rhombohedral Li2AgBiBr6 [R3, #146], (0001) plane strained biaxially by +3% / MACE-MPA-0 (machine-learned potential) / atomic volume 30.0 Å3/atom
h-BN [P63/mmc, #194], pressurized to 6 GPa / rev-vdW-DF2 / atomic volume 8.0 Å3/atom; vs measured: BN (P63/mmc) at ambient pressure: volume = 9.04 Å³/atom (diffraction)
half-Heusler NbIrGe [F-43m], -3% uniaxial strain along [111] / TM (remark: doubtful: the cell isn't fully relaxed) / atomic volume 17.5 Å3/atom; vs measured: unstrained NbIrGe (Pnma): volume = 15.52 Å³/atom (diffraction)
rhombohedral SnZnS2 [R3m, #160] / r2SCAN+rVV10 / atomic volume 24.3 Å3/atom
tetragonal Sc3HfZn4 [P4/mmm, #123] / HSE06 hybrid DFT / atomic volume 18.6 Å3/atom
Pt4SiGe3 [Pm] / r2SCAN meta-GGA / atomic volume 16.1 Å3/atom
tetragonal Nb3Au2 [I4/mmm, #139] / DFT (PBEsol) / atomic volume 17.3 Å3/atom; vs measured: volume = 17.34 Å³/atom (diffraction)
monoclinic CaPS2Br [C2/m, #12] / r2SCAN+D3(BJ) / atomic volume 24.9 Å3/atom
Ta2TiMoSi4 [Pmm2] / DFT (PBEsol) / atomic volume 15.1 Å3/atom
tetragonal LaCoGa5 [P4/mmm, #123] / DFT-LDA / atomic volume 17.5 Å3/atom
monoclinic BaAgBiS3 [P21/m, #11] / DFT (PBEsol) / atomic volume 25.4 Å3/atom
α-SnO [P4/nmm], -1% uniaxial strain along [110] / r2SCAN+D3(BJ) / atomic volume 17.1 Å3/atom; vs measured: unstrained SnO (P4/nmm): volume = 17.46 Å³/atom (diffraction)